Computed values

Task: estimate the r²SCAN result for CuTi4N2 (R-3m).
Answer: enthalpy of formation -1.16 eV per atom

Q: What does r²SCAN give for the (10-11) surface of PtTi3N2 (P63/mmc)?
A: The specific surface energy is 1.92 J/m2.

Q: What does r²SCAN give for the (101) facet of SnAg3Te4 (I-42m)?
A: The specific surface energy is 0.26 J/m2.

Task: estimate the GGA-PBEsol result for ZnNi2La2 (Immm).
Answer: net magnetization 0.00 μB per atom

Task: estimate the HSE result for rhombohedral Sb2Te3.
Answer: computed E_g (direct) 0.48 eV

Q: What does LDA give for GaZr2C (P63/mmc)?
A: The cell volume per atom is 16.2 Å^3/atom.

Q: What does HSE06 with spin-orbit coupling where it matters, at 300 K give for InP?
A: The HSE06 hole DOS mass is 0.89 m₀.

Task: estimate the the study of a defect (r²SCAN, against HSE06's band edges, with one trapped carrier's self-interaction removed) result for fluorine on the oxygen site in Ti7Zr5O24 (Pc).
Answer: defect formation energy for a midgap Fermi level, minimized over the allowed atomic chemical potentials -1.25 eV

Q: What does r²SCAN+rVV10 give for Sc2V2C3 (C2/m)?
A: The shear modulus is 131 GPa and the Young modulus is 313 GPa.

Q: What does r²SCAN+rVV10 give for the (111) surface of Hg4In5Se (R-3m)?
A: The E_vac − E_F is 4.07 eV.

Q: What does r²SCAN+rVV10 give for the (010) facet of RhNiSb6 (C2/m) (NSP calculation)?
A: The specific surface energy is 0.83 J/m2.

Task: estimate the r²SCAN result for zeta-Fe2N-type V2C.
Answer: mass density 5.84 g/cm³, E_compound − E_competing phases 9 meV atom⁻¹, cohesive energy E_c 6.22 eV per atom and total DOS at the Fermi energy 0.46 per eV per atom
In the lab, V2C (phase not stated) shows a density of 5.75 g/cm³ (specific gravity).

Q: What does r²SCAN+rVV10 give for Ti2Ge (P-62m)?
A: The enthalpy of formation is -0.69 eV per atom.

Task: estimate the r²SCAN result for Bi2S6O21 (P-1).
Answer: enthalpy of formation -1.36 eV per atom

Q: What does GGA-PBEsol give for Pt7Ge (Fm-3m)?
A: The shear modulus is 56 GPa and the Young modulus is 156 GPa.

Q: What does r²SCAN+rVV10 give for BeLiAs (P4/nmm)?
A: The computed bandgap is 1.39 eV.

Q: What does r²SCAN+rVV10 give for the (110) facet of ordered InAs0.75P0.25 (P-43m)?
A: The specific surface energy is 0.73 J/m2.

Task: estimate the r²SCAN+rVV10 result for Ga3SbTe3 (Cm).
Answer: net magnetization 0.00 μB per atom

Task: estimate the r²SCAN result for beta-PbO2.
Answer: degree of elongation of the equilibrium particle shape 1.16, flatness of the equilibrium crystal habit 1, Wulff area ratio A_{hkl}/A_total for the dominant form 40 %, weighted surface energy γ̄ (Wulff shape) 0.92 J/m2, ΔE_f (5 nm particle) -0.860 eV per atom and ECS sphericity 0.93

Q: What does the study of a defect in DD-RSH-CAM (with r²SCAN+rVV10's lattice and size correction) give for zinc in an interstitial position in β-GaS?
A: The donor ionisation energy E_C − E_D calculated with DD-RSH-CAM is 0.67 eV, the DD-RSH-CAM acceptor transition level of the defect relative to the valence band maximum is 2.31 eV and the min(E_T − E_V, E_C − E_T) for the deepest defect level in DD-RSH-CAM is 1.23 eV.

Q: What does r²SCAN+rVV10 give for TiHf2C2 (C2/m)?
A: The enthalpy of formation is -0.89 eV per atom.

Q: What does r²SCAN give for PdBaP2O7 (P-1)?
A: The incompressibility is 40 GPa.

Q: What does r²SCAN give for the (001) facet of Zr2HfN4 (Cmc21) (remark: may be polar)?
A: The specific surface energy is 1.74 J/m2.

Q: What does r²SCAN give for Ga2GeS (I-42d) (remark: no self-trapped carrier was found)?
A: The self-trapping energy for holes is 0.00 eV.

Q: What does r²SCAN give for Y4Zn3In (Im-3m)?
A: The cell volume per atom is 23.8 Å^3/atom.

Q: What does HSE give for MgCl2·H2O (Pnma)?
A: The computed bandgap is 7.07 eV.

Q: What does the study of a defect (r²SCAN+rVV10, against HSE06's band edges) give for Cd on In's site in Cu2InAlTe4 (I-4)?
A: The defect formation energy for a midgap Fermi level, minimized over the allowed atomic chemical potentials is -0.18 eV.

Q: What does HSE give for Nb8Ta4O28ClF3 (Cmmm)?
A: The cell volume per atom is 12.2 Å^3/atom.

Q: What does r²SCAN give for the (101) facet of kesterite SnCdCu2S4?
A: The specific surface energy is 0.47 J/m2.

Q: What does r²SCAN give for Al4AuErSi2 (R-3m)?
A: The current spin polarization (I_maj − I_min)/(I_maj + I_min) is 0.00 %, the lowest Drude plasma frequency in any crystal direction is 2.15 eV, the maximum directional plasma frequency ω_p,max is 5.08 eV, the resistivity scaling figure of merit ρ_0 × λ is 22.9 10⁻¹⁶ Ω m², the best-axis ρλ product is 16.6 10⁻¹⁶ Ω m² and the ρλ along the worst axis is 94.9 10⁻¹⁶ Ω m².

Task: estimate the r²SCAN result for GaV8 (I4/mmm).
Answer: shear modulus 50 GPa and Young modulus 135 GPa

Q: What does an estimate of Ce³⁺'s light (r²SCAN+U ΔSCF and a learned potential's force constants, scaled to measurement) give for LaCsP2S6 (P21/c)?
A: The est. Ce(III) 5d-to-4f transition energy in emission is 3.22 eV.